Calculated properties

With r²SCAN+D4, we obtain for BiMg2VO6 in Pnma a total (electronic + ionic) dielectric constant of 12. When BaPdI4O12 (P1) is measured, the band gap is 1.97 eV (UV-vis diffuse reflectance). Calculations on BaPdI4O12 in P1, #1 with PBE0 yield a calculated E_g of 4.7 eV. Experiment gives Nb2Bi2SrO9 (Cmc21) a band gap of 3.43 eV (orthorhombic). With PBEsol with ACBN0's U's, we obtain for orthorhombic Nb2Bi2SrO9 (geometry optimized with r2SCAN) a calculated E_g of 2.7 eV. Measurements on InSc3 (P63/mmc) find a saturation moment per atom of 0.045 μB (hexagonal). Calculations on hexagonal InSc3 in P6_3/mmc, #194 with DFT-LDA yield a net magnetic moment μ of 0.2 μB/atom. In experiments on PbB4O7 (Pmn21), a = 10.86, b = 4.463, c = 4.251 Å (293 K, diffraction, on the paper's own axes). Calculations on PbB4O7 in Pmn2_1, #31 with HSE yield a length of lattice vector a of 10.864 Å, a unit-cell parameter b of 4.456 Å and a unit cell dimension c of 4.244 Å. Experiment gives CsI (Pm-3m) a volume of 47.62 Å³/atom (diffraction). With optB88-vdW, we obtain for CsCl-type CsI in Pm-3m a volume of 47 Å3/atom. As measured, LiF (Fm-3m) has a = 4.03 Å (rock-salt). With vdW-DF2, we obtain for rock-salt LiF a length of lattice vector a of 4.074 Å. Measurements on Ni12Yb2P7 (P-6) find a volume of 12.36 Å³/atom (diffraction). With RPBE, we obtain for Ni12Yb2P7 in P-6, #174 a volume of 13 Å3/atom. Experiment gives Ni (Fm-3m) a = 3.52 Å (cubic, 300 K). Calculations on Ni in Fm-3m with HSEsol yield a length of lattice vector a of 3.461 Å. With GGA-PBEsol, we obtain for SmScO3 in Pnma a C33 of 291 GPa, a C44 of 84.4 GPa and a C66 of 104 GPa. As measured, Li2GeO3 (Cmc21) has a volume of 10.66 Å³/atom (diffraction). Calculations on Li2GeO3 in Cmc2_1, #36 with GGA-PBEsol yield a volume of 11 Å3/atom. As measured, Pd3Li2B (P4332) has a volume of 12.83 Å³/atom (diffraction). With BEEF-vdW, we obtain for Pd3Li2B in P4_332, #212 a volume of 13 Å3/atom.